First-principles data

r2SCAN+D3(BJ) predicts that a nanosheet of ZrSe2 (P6_3mc) (3 layers) (remark: doubtful) has an electron affinity χ of 5.27 eV. Experimentally, ZrSe2 (P-3m1) has an electron affinity of 5.02 eV ((001) face, photoemission threshold minus known band gap).